First-principles data

| Crystal | Space group | Method | Volume per atom [Å³ per atom] | experiment |
|---|---|---|---|---|
| trinickel boride (Ni3B) | Pnma, No. 62 | PBE | 9.5 | volume 9.48 Å³/atom (293 K, diffraction) |